Simulation summary

1. Ir2I5Br (Cm): r2SCAN+rVV10 cell length a 6.797 Å, b-axis lattice constant 11.61 Å, lattice constant c 6.803 Å, calculated density 7.162 g/cm^3, mean nearest-neighbour distance 2.615 Å, angle between the a and c axes of the conventional cell 108.3 °
2. HgI (I4/mmm), -2% biaxial strain in the (001) plane: HSE06+D3 cell length a 4.946 Å, lattice constant c 11.74 Å, calculated density 7.574 g/cm^3, mean nearest-neighbour distance 2.688 Å, shortest Hg nearest-neighbour distance 2.627 Å, maximum first-shell Hg–neighbour separation r_max 2.748 Å [measured: unstrained HgI (D3_1 type, I4/mmm): a = 4.93, c = 11.64 Å; unstrained HgI (tetragonal, I4/mmm): density 7.7 g/cm³]
3. Au6In5 (C2/m, #12), uniaxially strained by -1.5% along [100]: r2SCAN cell length a 28.36 Å, b-axis lattice constant 4.501 Å, lattice constant c 3.654 Å, calculated density 12.55 g/cm^3, mean nearest-neighbour distance 2.747 Å, shortest Au nearest-neighbour distance 2.745 Å
4. ScSb (scandium antimonide) (Pm-3m, #221): r2SCAN cell length a 3.625 Å, calculated density 5.811 g/cm^3, mean nearest-neighbour distance 3.140 Å
5. RhNiPt2Al4 (Imm2, #44): r2SCAN (remark: doubtful: the k-mesh, or the interpolation on it, may be too coarse) cell length a 5.934 Å, lattice constant c 12.20 Å
6. C3I3Sb3 (R-3c, #167), at p = 3 GPa: HSE06+D3 cell length a 9.510 Å, lattice constant c 19.54 Å, calculated density 5.090 g/cm^3, mean nearest-neighbour distance 2.055 Å, average Sb-site bond length (2 nearest neighbors) 2.034 Å
7. Mg2Ni3O8 (C2/m, #12): HSE06 cell length a 9.916 Å, b-axis lattice constant 5.566 Å, lattice constant c 4.730 Å, calculated density 4.703 g/cm^3, mean nearest-neighbour distance 1.862 Å, angle between the a and c axes of the conventional cell 107.5 °
8. SrB2PbO6 (R-3, #148): HSE06 cell length a 5.024 Å, lattice constant c 17.31 Å, calculated density 5.431 g/cm^3, mean nearest-neighbour distance 1.570 Å, shortest O nearest-neighbour distance 1.376 Å, maximum first-shell O–neighbour separation r_max 1.376 Å
9. triclinic copper tungstate: r2SCAN cell length a 4.691 Å, b-axis lattice constant 4.896 Å, lattice constant c 5.875 Å, calculated density 7.743 g/cm^3, mean nearest-neighbour distance 1.854 Å, shortest W nearest-neighbour distance 1.787 Å [measured: a = 4.709, b = 5.845, c = 4.884 Å (triclinic cuproscheelite, powder x-ray diffraction, on the paper's own axes), density 7.5 g/cm³ (298 K)]
10. Ti3Si5C8 (P3m1, #156), ε_biax = +2% in the (11-20) plane: HSE06 cell length a 3.201 Å, lattice constant c 21.23 Å, calculated density 3.401 g/cm^3, mean nearest-neighbour distance 1.926 Å, shortest Si nearest-neighbour distance 1.890 Å, maximum first-shell Si–neighbour separation r_max 1.952 Å
11. CeNi2P2 (I4/mmm, #139): PBEsol cell length a 3.888 Å, lattice constant c 9.378 Å, calculated density 7.484 g/cm^3, mean nearest-neighbour distance 2.413 Å
12. CsCl-type lead sulfide, at p = 1.5 GPa: r2SCAN cell length a 3.608 Å, calculated density 8.461 g/cm^3, mean nearest-neighbour distance 3.124 Å, shortest S nearest-neighbour distance 3.124 Å, maximum first-shell S–neighbour separation r_max 3.124 Å, ΔV/V -2.365 % [measured: PbS (galena, Fm-3m) at ambient pressure: density 7.58 g/cm³]
13. NbRu8 (I4/mmm, #139): PBEsol cell length a 8.103 Å, lattice constant c 3.786 Å, calculated density 12.04 g/cm^3, mean nearest-neighbour distance 2.631 Å
14. C4F12O5Sb2 (C2/c), at 3 GPa: r2SCAN+D3(BJ) cell length a 11.98 Å, b-axis lattice constant 13.04 Å, lattice constant c 8.416 Å, calculated density 3.648 g/cm^3, mean nearest-neighbour distance 1.517 Å, shortest C nearest-neighbour distance 1.252 Å
15. HfAgF6 (Fm-3m, #225): r2SCAN cell length a 8.366 Å, calculated density 4.542 g/cm^3, mean nearest-neighbour distance 2.012 Å
16. ordered Mg0.25Cd0.25Zn0.5S (I-42m, #121), ε_biax = +2.25% in the (001) plane: HSE06 cell length a 5.701 Å, lattice constant c 10.96 Å, calculated density 3.691 g/cm^3, mean nearest-neighbour distance 2.411 Å, shortest S nearest-neighbour distance 2.384 Å, maximum first-shell S–neighbour separation r_max 2.542 Å
17. YGa3B4O12 (R32, #155), at p = 16 GPa: HSE06 cell length a 9.303 Å, lattice constant c 7.141 Å, calculated density 4.964 g/cm^3, mean nearest-neighbour distance 1.480 Å, average Ga-site bond length (6 nearest neighbors) 1.924 Å
18. Ba5ZnCd5 (Amm2, #38): r2SCAN cell length a 11.54 Å, b-axis lattice constant 6.285 Å, lattice constant c 10.77 Å, calculated density 5.586 g/cm^3, mean nearest-neighbour distance 3.279 Å, shortest Zn nearest-neighbour distance 2.837 Å
19. Cl3F (Cmc21): HSE06+D3 cell length a 7.131 Å, b-axis lattice constant 8.464 Å, lattice constant c 7.589 Å, calculated density 1.817 g/cm^3, mean nearest-neighbour distance 1.808 Å
20. Co4PtNiAl2 (Cmmm, #65): PBEsol cell length a 5.065 Å, b-axis lattice constant 7.230 Å, lattice constant c 5.093 Å, calculated density 9.677 g/cm^3, mean nearest-neighbour distance 2.472 Å
21. C2H6O6 (P21/c, #14), at p = 1.5 GPa: HSE06+D3 (remark: doubtful: two programs disagree under rVV10) cell length a 5.802 Å, b-axis lattice constant 3.353 Å, ΔV/V -5.659 % [measured: C2H6O6 (P21/c): a = 6.121, c = 11.89 Å (298 K, powder X-ray diffraction, on the paper's own axes)]
22. CsOsBr6 (R-3m, #166), at p = 1 GPa: HSE06 cell length a 7.139 Å, lattice constant c 19.29 Å, calculated density 4.696 g/cm^3, mean nearest-neighbour distance 2.644 Å, shortest Cs nearest-neighbour distance 3.999 Å, maximum first-shell Cs–neighbour separation r_max 3.999 Å
23. BaSrCrNbO6 (F-43m, #216), FM spin arrangement: r2SCAN cell length a 7.979 Å, calculated density 6.092 g/cm^3, mean nearest-neighbour distance 2.157 Å
24. AlBN2 (Pmm2, #25), at p = 4 GPa: r2SCAN+rVV10 cell length a 2.738 Å, b-axis lattice constant 5.802 Å, lattice constant c 4.984 Å, calculated density 2.760 g/cm^3, mean nearest-neighbour distance 1.529 Å, shortest Al nearest-neighbour distance 1.720 Å